Simulation summary

Compound	Space group	Method	Mean atomic volume [Å³ per atom]	experiment
Sc7HfIr16Al8	Fm-3m	r2SCAN meta-GGA	15.0	-
Au2 Be3 Pd1	P4mm	r2SCAN meta-GGA	12.3	-
Bi9 Cu2 Li1	P3m1	r²SCAN+rVV10	30.0	-
In1 S1	Pnnm	r2SCAN meta-GGA	24.9	volume = 23.29 Å³/atom (diffraction)
Cs6O	I4/mmm	r2SCAN meta-GGA	80.9	-
CaCu2Ga	Pna21	r2SCAN meta-GGA	17.2	-
Zn3 Zr4	P6/mmm	r2SCAN meta-GGA	18.9	-
Cu2SiTe3	P42/mnm	HSE06 hybrid DFT	27.7	-
C5 Mo1 Ti3 V1	R3m	r2SCAN meta-GGA	9.9	-
B2 Cr1 Ta1	Amm2	DFT (PBEsol)	9.7	-
C3 Sb1 Th4	R-3m	r2SCAN meta-GGA	22.2	-
Ba3 Hf4 O12 Sr1	Im-3m	r2SCAN meta-GGA	14.4	-
O11 Ti4 W1	C2	HSE06 hybrid DFT	12.6	-
Cd5 Pd5 Sb1	I4mm	r²SCAN+rVV10	17.8	-
Mg1 Na2 Si1	P63/mmc	HSE06+D3	21.8	-
Al1 Si1 Ti1	Cmcm	r2SCAN meta-GGA	14.9	-
Cu2 Hf1 Mg1 O4	P2/m	r²SCAN+U	12.5	-
HfTi2B6	P6/mmm	r²SCAN+rVV10	9.0	-
Cl4 Ga2 Hg3 S2	C2/m	HSEsol	26.6	-
Rh1 Te2	C2/m	vdW-DF-cx	23.5	Rh1 Te2 (Pa-3): volume = 22.27 Å³/atom (diffraction)
Ge1 Nb1 Tc2	Fm-3m	r2SCAN meta-GGA	15.0	-
BaSr2Hf6N9	P-3m1	r2SCAN meta-GGA	13.6	-
Li3TaMo2Os2Ir4	Immm	r²SCAN+rVV10	13.8	-
Bi1 Br3	R-3c	r2SCAN meta-GGA	34.6	Bi1 Br3 (C2/m): volume = 36.37 Å³/atom (diffraction)